Computed values

DFT-HSE06 predicts that the (110) surface of Na2LiRhH6 in Fm-3m (5.1 Å film) has a VBM depth below vacuum of 6.0 eV.
DFT-PBEsol gives IrCo(101̄1) in R3̄m, no. 166 (thickness t = 9.1 Å) (remark: doubtful: this method may have relaxed the cell to another structure than the given one) a density of states within about 0.2 eV of the Fermi energy of 1.290 states/eV per atom, a spin polarisation in the vicinity of the Fermi level of -22.71 % and a largest on-site spin moment of 1.725 μB.
DFT-PBEsol predicts that AgNbSe₃(100) in Cmcm, no. 63 (thickness t = 6.9 Å) has a VBM depth below vacuum of 5.4 eV.
DFT-r2SCAN predicts that CoPt3 in P4/mmm has a net magnetic moment μ of 0.8 Bohr magnetons per atom. As measured, Co0.25Pt0.75 (Pm-3m) has a saturation moment per atom of 0.61 μB.
r2SCAN+SOC gives FrCrSe₂(112̄0) in R3̄m, no. 166 (thickness t = 3.9 Å) an electron work function of 3.3 eV.
MVS predicts that a neutral Yb vacancy in Yb4As3 in I-43d (28-atom cell) has a density of states within about 0.4 eV of the Fermi energy of 0.660 states/eV per atom.
DFT-r2SCAN predicts that ScTiNi(101̄0) in P6̄2m, no. 189 (thickness t = 3.6 Å) has a net magnetic moment μ of 0.4 Bohr magnetons per atom.
rVV10 gives a sheet of PdSnSe4 in P2/m (2 layers) a VBM depth below vacuum of 5.5 eV.
AM05 gives MgLaRh4 in F-43m a density of states within about 0.4 eV of the Fermi energy of 0.978 states/eV per atom.
DFT-r2SCAN gives Mg₃MoN₄(100) in C2/m, no. 12 (thickness t = 9.0 Å) a CBM depth below vacuum of 2.4 eV.
rVV10 gives Cl_Se (site 2 of 3) in ordered HfSe₁.₅Te₀.₅ in Pm, no. 6 (1 out of 12) a density of states within about 0.4 eV of the Fermi energy of 0.282 states/eV per atom.
r2SCAN+rVV10 predicts that S substituting for O (site 2 of 4) in Ba4Ti3O10 in Fmm2 (1 in 20) (remark: doubtful: it includes the strain energy of another functional's geometry) has an energy of substitution of 2.3 eV.
DFT-r2SCAN predicts that Br substituting for I (next to 2 Mg and 1 Sr) in a sheet of SrMg2I6 (1 in 18) has a VBM depth below vacuum of 6.8 eV.
DFT-HSE06 gives ZrV₂Ga₄(101) in I4/mmm, no. 139 (thickness t = 8.0 Å) a density of states within about 0.2 eV of the Fermi energy of 0.495 states/eV per atom.
optB86b-vdW gives a neutral U-on-Zn antisite in UNi4Zn in F-43m (24-atom cell) a density of states within about 0.4 eV of the Fermi energy of 1.421 states/eV per atom, a spin polarisation in the vicinity of the Fermi level of 22.73 %, a net spin magnetisation per cell of 5.28 μB and a largest on-site spin moment of 1.722 μB.
DFT-HSE06 predicts that P_Si (next to 4 Sn) in ordered Si₀.₅Sn₀.₅ in P3̄m1, no. 164 (doped with 6.25% phosphorus) has a calculated highest occupied to lowest unoccupied eigenvalue gap of 0.000 eV.
r2SCAN+D3(BJ) gives Hf3VN4 in Pm-3m (remark: not the ground state) a density of states within about 0.4 eV of the Fermi energy of 0.240 states/eV per atom, a spin polarisation in the vicinity of the Fermi level of 12.09 % and a largest on-site spin moment of 1.915 μB.
DFT (LDA) gives Bi_Sb (8-fold site) in BaCaZnSb₂ in Cmc2₁, no. 36 (1 out of 12) (remark: doubtful: it includes the strain energy of another functional's geometry) an energy of substitution of 0.4 eV.
DFT-HSE06 gives a neutral F interstitial in Sr2Zr2Sb2OF2 in I4/mmm (36-atom cell, from the pure elements) (remark: doubtful: it includes the strain energy of another functional's geometry) a ΔE_f of -3.2 eV.
r2SCAN+rVV10 gives the (100) surface of BaNi2Ga2 in I4/mmm (4.2 Å film) a γ_surf of 1.0 J/m².
optPBE-vdW gives MoV₃S₈ in P1, no. 1 a density of states within about 0.4 eV of the Fermi energy of 0.490 states/eV per atom, a spin polarisation in the vicinity of the Fermi level of -17.79 % and a largest on-site spin moment of 0.854 μB.
DFT-r2SCAN predicts that neutral Va_Mn (site 1 of 4) in Ti₃Mn₈Al in P3m1, no. 156 (calculated in a cell of 36 atoms) (remark: doubtful) has a spin polarisation in the vicinity of the Fermi level of 18.62 % and a largest on-site spin moment of 2.722 μB.
DFT-r2SCAN gives WTiSiGe₃ in C2, no. 5 a volume of 15 A^3/atom.
rev-vdW-DF2 predicts that Sn_Ta (site 2 of 2) in 6R-tantalum disulfide (1 out of 8) has a density of states within about 0.4 eV of the Fermi energy of 0.449 states/eV per atom.
r2SCAN+SOC gives Ti_Sc in ScRh₂Pt in P4/mmm, no. 123 (1 out of 8) a density of states within about 0.4 eV of the Fermi energy of 0.805 states/eV per atom.
DFT-HSE06 predicts that Rh₃NiGa₂(110) in P4/mmm, no. 123 (thickness t = 4.2 Å) has a net magnetic moment μ of 0.4 Bohr magnetons per atom.
DFT-HSE06 predicts that neutral Ca_In in CaIn₃ in P6₃/mmc, no. 194 (calculated in a cell of 24 atoms) has a density of states within about 0.4 eV of the Fermi energy of 0.449 states/eV per atom.
PBEsol+D3(BJ) predicts that the (100) surface of YbAu2Si2 in I4/mmm (10.6 Å film) (remark: doubtful) has a density of states within about 0.2 eV of the Fermi energy of 0.411 states/eV per atom.
DFT (LDA) gives a slab model of the (110) surface of Hf₂NbGa (~7 Å thick) an electron work function of 4.6 eV.
DFT-HSE06 predicts that TiMn2O6 in P-31m (remark: not the ground state) has a calculated bandgap energy of 2.6 eV.
DFT-HSE06 predicts that the (11-20) surface of TiNb2Ru3 in P-3m1 (6.6 Å film) has a calculated bandgap energy of 0.0 eV.
DFT-PBEsol predicts that a slab model of the (101) surface of PtTe (≈14 Å thick, Te → Se substitution at the outermost Te sites) has a CBM depth below vacuum of 5.1 eV.